Simulation summary

vdW-DF-cx gives CaCo2CO [Fmmm] a density of states within about 0.2 eV of the Fermi energy of 0.477 states/eV per atom.
r2SCAN+rVV10 predicts that FeRu [No. 123] (remark: doubtful) has a lowest zone-center optical phonon frequency (negative if imaginary) of 147.1 cm⁻¹.
Tersoff (force field) gives Ge₃Si [No. 164] (+0.8% uniaxial strain along [0001]) an E_strained − E_unstrained of 0.690 meV/atom and a uniaxial tensile stress (negative in compression) of 1.258 GPa.
PBE predicts that Co₂AuNiAs₂ [No. 189] has a mass density of 10.40 g cm⁻³, an average nearest-neighbor distance of 2.403 Å, a cell parameter a of 6.697 Å, a unit-cell edge length c of 6.452 Å and a mean distance between the gold site and the 4 closest atoms of 2.552 Å.
LDA gives ZnCdC2O6 [R-3] a heat of formation of -1.61 eV atom⁻¹.
PBEsol gives In6P3As2Sb [P-4m2] (at 8 GPa) a cell parameter a of 4.130 Å, a unit-cell edge length c of 17.45 Å, a mass density of 5.877 g cm⁻³, an average nearest-neighbor distance of 2.502 Å, a distance from phosphorus to the closest atom in its first coordination shell of 2.477 Å and a distance from P to its farthest first-shell neighbor of 2.478 Å.
PBE+D3(BJ) gives SnSiO₄ [No. 82] (-0.5% biaxial strain in the (110) plane) an atomic volume of 17.2 Å^3/atom.
HSE06 predicts that In₃Ag₅O₄ [No. 12] has a calculated energy gap of 0.00 eV.
LDA predicts that BaPb3 [Pm-3m] (on the lattice of CaPb3) (remark: doubtful) has a density of states within about 0.2 eV of the Fermi energy of 0.236 states/eV per atom and an average Fermi velocity of 5.238 10⁵ m/s.
PBEsol predicts that Ru2P [Pnma] has a distance from Ru to its farthest first-shell neighbor of 2.483 Å.
LDA predicts that CdZn₄S₅ [No. 119] has a single-crystal elastic constant C13 of 69.03 GPa, a single-crystal elastic constant C33 of 111.5 GPa, a single-crystal elastic constant C44 of 43.31 GPa, a VRH Poisson's ratio of 0.327, a speed of sound (longitudinal, polycrystalline) of 5.262 km/s and a transverse elastic wave velocity in the polycrystal of 2.667 km/s.
B3LYP gives Ge₂Si₃ [No. 160] (+3% biaxial strain in the (0001) plane) a calculated direct gap Eg,dir of 1.298 eV.
PBEsol predicts that MoP [P-6m2] (-1.2% biaxial strain in the (0001) plane) (remark: without LO-TO splitting) has a maximum zone-center phonon frequency (no LO-TO splitting) of 423 cm⁻¹. Experimentally, unstrained MoP (P-6m2) has a highest zone-centre phonon of 409 cm⁻¹ (single crystal, Raman at room temperature).
PBEsol gives Ba₃SrSi₈ [No. 155] (+0.8% biaxial strain in the (11-20) plane) a unit-cell edge length c of 11.61 Å, a mass density of 4.100 g cm⁻³, an average nearest-neighbor distance of 2.714 Å, a distance from strontium to the closest atom in its first coordination shell of 3.275 Å, a distance from Sr to its farthest first-shell neighbor of 3.348 Å and a strain component in the direction normal to (112̄0) of -0.453 %.
PBE gives a 2D slab of W₂Se₃S (-2% biaxial strain in its plane) an E_strained − E_unstrained of 12.12 meV/atom and an avg. in-plane σ2D (tension > 0) of -3.255 N/m.
PBEsol predicts that CdAuP3 [C2/m] has a cell parameter a of 6.272 Å, a b lattice parameter of 14.76 Å, a unit-cell edge length c of 4.846 Å, a mass density of 6.749 g cm⁻³, an average nearest-neighbor distance of 2.327 Å and an angle β between the conventional lattice vectors a and c of 118.0 °.